First-principles data

Crystal  Symmetry  System  Functional  Remark  Result  lab value
Pd3In2  I4/mmm  fixed Pd3Al2 cell  HSE  -  lowest optical phonon at the zone centre (negative if imaginary) 128.0 cm⁻¹  -
Li2NaTaS4  P-42m  (001) biaxial strain, ε∥ = +4.5%, ε⊥ = 0  GGA-PBEsol  -  static permittivity 3.8  -
MgZrPd2  P4/mmm  -  SevenNet-l3i5 (machine-learned potential)  without LO-TO splitting  top optical phonon 241 cm⁻¹  -
ZrMoN2  Pmmn  on the lattice of ZrTiN2  HSE  -  calculated band gap 0.00 eV  -
CSi2  P2/m  -  LDA  -  density of states within about 0.4 eV of the Fermi level 0.171 states/eV per atom  -
Mg4Au4GaHg3  P-43m  -  TM  -  calculated band gap 0.00 eV  -
SrF2  P-62m  fixed BaF2 cell  TASK  -  calculated band gap 9.22 eV  -
Hf2C  Fd-3m  -  PET-OMAD-S (machine-learned potential)  -  bulk modulus 135 GPa  -
ZrCdZn2  F-43m  -  r²SCAN  -  density 7.811 g/cm³; mean distance to the nearest neighbour 2.847 Å; lattice constant a 6.576 Å; mean distance from the Cd site to its 8 nearest neighbours 2.847 Å  -
YAlO3  Pnma  -2.4% biaxial strain in the (001) plane  GGA-PBEsol  -  static permittivity 16.7  unstrained YAlO3 (Pnma): static permittivity = 16 (300 K, at 10 GHz)
LiScCl4  P2/m  -  rVV10  -  volume 22.6 Å³ per atom  -
RbNa2TaSe4  I-42m  external pressure of 4 GPa  r²SCAN  -  static permittivity 9.2  -
Mg2Zn6S5Se3  P3m1  -  PET-OMat-S (machine-learned potential)  -  volume 22.2 Å³ per atom  -
LaZn3Al  I4mm  -  r²SCAN  without LO-TO splitting  top optical phonon 289 cm⁻¹  -
Mg2GeZnO4  Pmm2  -  WC  -  calculated band gap 1.30 eV  -
BeCdSe2  Cm  (010) biaxial strain, ε∥ = -2.25%, ε⊥ = 0  r²SCAN  -  mean in-plane stress, positive in tension -3.867 GPa  -
Cr8N  Fm-3m  -  MACE-MPA-0 (machine-learned potential)  -  energy of formation 0.09 eV per atom  -
CaSnCl4  C2/m  fixed CaSnBr4 cell  r2SCAN+rVV10  without LO-TO splitting  top optical phonon 230 cm⁻¹  -
Ga3Al2PAs4  R3m  -1.6% uniaxial strain along [11-20]  PET-OMat-S+D3(BJ) (machine-learned potential)  -  lowest optical phonon at the zone centre (negative if imaginary) 42.88 cm⁻¹  -
ordered Ta1.5Nb0.5Au3  Amm2  -  r²SCAN  -  volume 17.4 Å³ per atom  -
CaHfN2  R-3m  -  GLLB-SC  -  calculated smallest direct gap 2.733 eV  -
ordered Na1.75Li0.25O  P-43m  -  GGA-PBEsol  -  mean electron mass 0.34 electron masses  -
WMoSn  I4/mmm  external pressure of 1.5 GPa  GGA-PBEsol  without LO-TO splitting  top optical phonon 255 cm⁻¹  -
NbO  Pm-3m  +2% biaxial strain in the (110) plane  HSE  -  calculated band gap 0.00 eV  unstrained NbO (Pm-3m): band gap = 0 eV (a metal, no gap)